Computed values

| Formula | Space group | System | Method | Remark | Result | experiment |
|---|---|---|---|---|---|---|
| YScInN3 | P3m1 | - | SevenNet-0+D3(BJ) (machine-learned potential) | - | G_Hill 78.72 GPa; modulus of elasticity (Hill average) 202.8 GPa; C11 275.3 GPa; C12 115.3 GPa; C13 97.94 GPa; C33 263.4 GPa | - |
| hessite (silver telluride) | - | biaxially strained by +3% in the (001) plane | PBE | - | a 8.257 angstrom; lattice constant b 4.666 angstrom; lattice parameter c 8.929 angstrom; density ρ 7.876 g cm⁻³; average nearest-neighbor distance 2.866 angstrom; shortest Ag–neighbor distance in the first coordination shell 2.827 angstrom | Ag2Te (monoclinic beta phase, P21/c): a = 8.162, b = 4.467, c = 8.973 Å (P21/c setting, on the paper's own axes); unstrained Ag2Te (hessite, P21/c): density 8.4 g/cm³ |
| Mg3S2Se | No. 119 | - | PBE+D4+U | without LO-TO splitting | highest phonon wavenumber at q = 0 (without LO–TO splitting) 374 1/cm | - |
| B3FNi5O9 | No. 8 | - | r2SCAN | - | max. atomic spin moment ms 1.710 μ_B | - |